Computed values

hexagonal B<sub>2</sub>NP (#187); LDA (remark: doubtful); elastic stiffness c44 10.56 GPa; Hill-averaged Poisson ratio 0.286
cubic Fe (#225); PBEsol (remark: doubtful); elastic stiffness c44 270.6 GPa; Hill-averaged Poisson ratio 0.250; polycrystalline longitudinal sound velocity 7.822 km s⁻¹; polycrystalline shear wave velocity 4.515 km s⁻¹; Debye temperature derived from elastic moduli 696.2 K [measured: Fe (Im-3m): longitudinal speed of sound 5950 m/s, or 5.95 km/s (293 K); Fe (cubic): transverse speed of sound 3.23 km/s (0 K); Fe (phase not stated): Debye temperature 453 K (32 to 95 K, calorimetric, heat capacity Debye fit); Fe (α, Im-3m): Poisson's ratio 0.29 (298 K)]
rhombohedral Hf<sub>2</sub>Nb<sub>2</sub>TiC<sub>5</sub> (#160); SevenNet-l3i5 (machine-learned potential); elastic stiffness c44 188.1 GPa; Hill-averaged Poisson ratio 0.233; polycrystalline longitudinal sound velocity 7.214 km s⁻¹; polycrystalline shear wave velocity 4.256 km s⁻¹; Debye temperature derived from elastic moduli 620.0 K
MnCoPd3Ni3 (P-4m2); PET-OMat-S (machine-learned potential); elastic stiffness c44 94.96 GPa; Hill-averaged Poisson ratio 0.305; polycrystalline longitudinal sound velocity 5.031 km s⁻¹; polycrystalline shear wave velocity 2.664 km s⁻¹; Debye temperature derived from elastic moduli 377.6 K
2H-InAs; GFN1-xTB (tight binding); elastic stiffness c44 11.42 GPa
fcc Ir (#225); PBE; elastic stiffness c44 260.3 GPa [measured: C44 270 GPa (0 K)]
rhombohedral CdSc<sub>2</sub>O<sub>4</sub> (#160); MACE-MPA-0 (machine-learned potential); elastic stiffness c44 13.52 GPa; Hill-averaged Poisson ratio 0.376; polycrystalline longitudinal sound velocity 5.511 km s⁻¹; polycrystalline shear wave velocity 2.456 km s⁻¹; Debye temperature derived from elastic moduli 343.4 K
rhombohedral ordered Cu<sub>3</sub>P<sub>1.5</sub>As<sub>0.5</sub> (#166); PET-OMat-S (machine-learned potential); elastic stiffness c44 21.49 GPa